Computed values

Within r²SCAN+rVV10, AgCl (P63/mmc) is found to have an average volume per atom of 21.0 Å³ per atom. Experimentally, AgCl (Fm-3m) has a volume of 21.33 Å³/atom (diffraction).
ordered Cs0.5Li0.5Ir2B2 (P4/mmm) was studied in GGA-PBE, where its ΔEf equals -0.27 eV per atom.
Within r²SCAN, NiBaSi (Pnma) is found to have an average volume per atom of 24.7 Å³ per atom.
ErNa3Cl6 (P21/c) was studied in PET-OMat corrected by r²SCAN+rVV10, by classical dynamics (remark: the mean slope of a curved Arrhenius plot), where its Arrhenius barrier E_act for Na diffusion at a vacancy fraction of 2% on Na sites, by MD with a DFT-corrected force field equals 0.40 eV.
SmAgSe2 (P-421m) was studied in r²SCAN+rVV10 (remark: 4f moments left out), where its total magnetic moment per atom equals 0.00 μB per atom.
CaLa2Ir3Sn3 (Amm2) was studied in GGA-PBE, where its average volume per atom equals 22.9 Å³ per atom.
Within r²SCAN, wurtzite-derived Mg2PN3 is found to have a ΔEf of -1.10 eV per atom.
Si: silicon with 1 C, 2 N and 1 H added, and 1 Si removed, in charge state +1, structure 3fce0d was studied in our DFT code (PBEsol), where its energy relative to the starting structure equals -2.69 eV.
Within GGA-PBEsol, MgAg2Br4 (Fd-3m) is found to have a ΔEf of -0.73 eV per atom.
Within r²SCAN, ordered AgBr0.5Cl0.5 (R-3m) is found to have an ε_elec from r2SCAN of 4.98.
A (110) slab of Pt4BaCs (F-43m) was studied in GGA-PBE, where its work function Φ equals 2.53 eV.
Within r²SCAN, the (20-25) surface of LiLa2Rh3 (R-3m) is found to have a surface energy of 1.10 J m⁻².
4H-SiC, doped with 10^18.82 cm⁻³ Al, grown at 2100 °C with anion share 1 was studied in VASP (PBEsol with hybrid band edges), where its log10 hole carrier concentration (cm-3) equals 16.49, its log10 of the solubility limit in cm⁻³ equals 20.24 and its supersaturation (μ − μ_sat) equals -1.13 eV.
Pt2NiB2 (R-3m) was studied in GGA-PBE, where its ΔEf equals -0.12 eV per atom.
Within VASP (PBE, half hole), HO–Si–Si(O)–Cl dimers at +1.5% strain is found to have an oxygen 1s binding-energy shift ΔEB of -0.42 eV.
CeTaC2 (Pnma) was studied in GGA-PBEsol, where its ρ_calc equals 10.28 g/cc and its density of states at the Fermi level equals 0.57 per eV per atom.
Rh3TeS (R3) was studied in r²SCAN, where its ΔEf equals -0.28 eV per atom.
Within r²SCAN+rVV10, ZnBa2AsN (P4/mmm) is found to have a ρ_calc of 5.70 g/cc, a crystal binding energy relative to isolated atoms of 3.57 eV per atom and a density of states at the Fermi level of 0.211 per eV per atom.
arsenic-doped WSe2 with a dopant concentration of 10^17.1 cm⁻³, annealed at 425 °C after growth at 600 °C, an anion share of 0 and a hydrogen partial pressure of 10^−3.5 bar was studied in VASP (PBEsol with hybrid band edges), where its log10 hole carrier concentration (cm-3) equals 16.44, its acceptor energy level equals 0.189 eV, its log10 of the solubility limit in cm⁻³ equals 18.29 and its supersaturation (μ − μ_sat) equals -0.368 eV.
Ir2RaSi2 (I4/mmm) was studied in r²SCAN, where its average volume per atom equals 21.7 Å³ per atom.
Within r²SCAN, LuSiCN (R-3m) is found to have a shear modulus G of 121 GPa and a modulus of elasticity in tension of 294 GPa.
Within our DFT code (r²SCAN), tantalum-doped WS2 with a dopant concentration of 10^20.5 cm⁻³, annealed at 425 °C after growth at 950 °C, an anion share of 0.3 and a hydrogen partial pressure of 10^−3.5 bar (remark: hydrogen from H2 or its compound with the anion, whichever gives it the lower chemical potential; an upper limit) is found to have a log10(compensating charge concentration [cm^-3]) of 12.
InCdAgS3 (R3m) was studied in DD-RSH-CAM with spin-orbit coupling, where its computed minimum direct energy gap less the fundamental gap with the dielectric-dependent range-separated hybrid DD-RSH-CAM equals 0.02 eV.
Within r²SCAN, Sc2AgCsS4 (R3m) is found to have a ρ_calc of 4.08 g/cc and a crystal binding energy relative to isolated atoms of 4.61 eV per atom.